At the r2SCAN+rVV10 and r2SCAN level, Bi2O2Se (space group C2/c) shows a Raman shift Δν̃ of the most intense peak of 79 cm-1, an area percentage of the strongest Raman peak of 28, a scattering efficiency of the strongest Raman-active phonon of 11000 ×10⁻⁹ per cm per sr, a total Raman efficiency S_tot of 40000 ×10⁻⁹ per cm per sr and a mean optical dielectric constant of 10.20. In the lab, Bi2O2Se (I4/mmm) shows an electronic permittivity of 13.3 (single crystal, in the basal plane, infrared reflectivity fit).
At the r²SCAN level, Ga2Sr3O6 (space group I4/mmm) shows a Raman shift Δν̃ of the most intense peak of 651 cm-1, an area percentage of the strongest Raman peak of 52, a scattering efficiency of the strongest Raman-active phonon of 91 ×10⁻⁹ per cm per sr, a total Raman efficiency S_tot of 180 ×10⁻⁹ per cm per sr and a mean optical dielectric constant of 3.79.
At the r²SCAN level, CaZn5 (space group P6/mmm) shows a Raman shift Δν̃ of the most intense peak of 129 cm-1.
According to r²SCAN, Hf2N2S (space group Immm) has a Raman shift Δν̃ of the most intense peak of 466 cm-1, an area percentage of the strongest Raman peak of 54, a scattering efficiency of the strongest Raman-active phonon of 1000 ×10⁻⁹ per cm per sr, a total Raman efficiency S_tot of 1900 ×10⁻⁹ per cm per sr and a mean optical dielectric constant of 7.09.
At the r²SCAN level, CdMgO2 (space group R-3m) shows a Raman shift Δν̃ of the most intense peak of 517 cm-1, an area percentage of the strongest Raman peak of 71, a scattering efficiency of the strongest Raman-active phonon of 280 ×10⁻⁹ per cm per sr, a total Raman efficiency S_tot of 400 ×10⁻⁹ per cm per sr and a mean optical dielectric constant of 4.18.
At the r²SCAN level, Sr3Si2B6O16 (space group P-1) shows a Raman shift Δν̃ of the most intense peak of 217 cm-1, an area percentage of the strongest Raman peak of 9, a scattering efficiency of the strongest Raman-active phonon of 7.7 ×10⁻⁹ per cm per sr, a total Raman efficiency S_tot of 82 ×10⁻⁹ per cm per sr and a mean optical dielectric constant of 2.81.
At the r²SCAN level, Tb3WO9B (space group P63) shows a Raman shift Δν̃ of the most intense peak of 841 cm-1, an area percentage of the strongest Raman peak of 24, a scattering efficiency of the strongest Raman-active phonon of 120 ×10⁻⁹ per cm per sr, a total Raman efficiency S_tot of 500 ×10⁻⁹ per cm per sr and a mean optical dielectric constant of 4.13.
According to r²SCAN, Ag2CdSiS4 (space group I-42m) has a Raman shift Δν̃ of the most intense peak of 388 cm-1, an area percentage of the strongest Raman peak of 22, a scattering efficiency of the strongest Raman-active phonon of 650 ×10⁻⁹ per cm per sr, a total Raman efficiency S_tot of 3000 ×10⁻⁹ per cm per sr and a mean optical dielectric constant of 5.86.
At the r2SCAN+rVV10 and r2SCAN level, Mg3TeSe2 (space group Cc) shows a Raman shift Δν̃ of the most intense peak of 276 cm-1, an area percentage of the strongest Raman peak of 23, a scattering efficiency of the strongest Raman-active phonon of 34 ×10⁻⁹ per cm per sr, a total Raman efficiency S_tot of 140 ×10⁻⁹ per cm per sr and a mean optical dielectric constant of 4.54.
At the r²SCAN level, RuNiTi2Sb2 (space group I-42d) shows a Raman shift Δν̃ of the most intense peak of 244 cm-1, an area percentage of the strongest Raman peak of 36, a scattering efficiency of the strongest Raman-active phonon of 6100 ×10⁻⁹ per cm per sr, a total Raman efficiency S_tot of 17000 ×10⁻⁹ per cm per sr and a mean optical dielectric constant of 19.72.
According to r²SCAN, La3SbO7 (space group Cmcm) has a Raman shift Δν̃ of the most intense peak of 336 cm-1, an area percentage of the strongest Raman peak of 24, a scattering efficiency of the strongest Raman-active phonon of 160 ×10⁻⁹ per cm per sr, a total Raman efficiency S_tot of 670 ×10⁻⁹ per cm per sr and a mean optical dielectric constant of 4.18.
At the r²SCAN level, Bi6ZrO16P2 (space group C2) shows a Raman shift Δν̃ of the most intense peak of 204 cm-1, an area percentage of the strongest Raman peak of 9, a scattering efficiency of the strongest Raman-active phonon of 120 ×10⁻⁹ per cm per sr, a total Raman efficiency S_tot of 1300 ×10⁻⁹ per cm per sr and a mean optical dielectric constant of 4.68.
According to r²SCAN, NiAs-type BiNi has a Raman shift Δν̃ of the most intense peak of 93 cm-1.
At the r²SCAN level, In2ScBiO6 (space group R3) shows a Raman shift Δν̃ of the most intense peak of 374 cm-1, an area percentage of the strongest Raman peak of 21, a scattering efficiency of the strongest Raman-active phonon of 100 ×10⁻⁹ per cm per sr, a total Raman efficiency S_tot of 490 ×10⁻⁹ per cm per sr and a mean optical dielectric constant of 5.07.
At the r²SCAN level, AlGeP (space group P3m1) shows a Raman shift Δν̃ of the most intense peak of 299 cm-1, an area percentage of the strongest Raman peak of 61, a scattering efficiency of the strongest Raman-active phonon of 3200 ×10⁻⁹ per cm per sr, a total Raman efficiency S_tot of 5300 ×10⁻⁹ per cm per sr and a mean optical dielectric constant of 9.80.
At the r²SCAN level, CuBC4N4 (space group P-43m) shows a Raman shift Δν̃ of the most intense peak of 2286 cm-1, an area percentage of the strongest Raman peak of 36, a scattering efficiency of the strongest Raman-active phonon of 1400 ×10⁻⁹ per cm per sr, a total Raman efficiency S_tot of 3800 ×10⁻⁹ per cm per sr and a mean optical dielectric constant of 3.12.